{"formula": "lithium trivanadate (LiV3O8)", "sg": "P21/m", "xc": "AM05", "remark": "without LO-TO splitting", "maximum zone-center phonon frequency (no LO-TO splitting) [1/cm]": 1042}
{"formula": "alpha-sodium thiophosphate", "xc": "r²SCAN-L", "remark": "without LO-TO splitting", "maximum zone-center phonon frequency (no LO-TO splitting) [1/cm]": 546, "experimental value": "highest zone-centre phonon 570 cm⁻¹ (powder, 100 K, Raman)"}
{"formula": "tellurobismuthite (bismuth telluride)", "xc": "PBE+D3", "remark": "without LO-TO splitting", "maximum zone-center phonon frequency (no LO-TO splitting) [1/cm]": 141, "experimental value": "highest zone-centre phonon 133 cm⁻¹ (rhombohedral, 300 K, Raman)"}
{"formula": "spinel cadmium chromite", "sg": "Fd-3m", "xc": "revPBE", "remark": "without LO-TO splitting", "maximum zone-center phonon frequency (no LO-TO splitting) [1/cm]": 630, "experimental value": "highest zone-centre phonon 647 cm⁻¹ (cubic spinel, single crystal, 290 K, Raman scattering)"}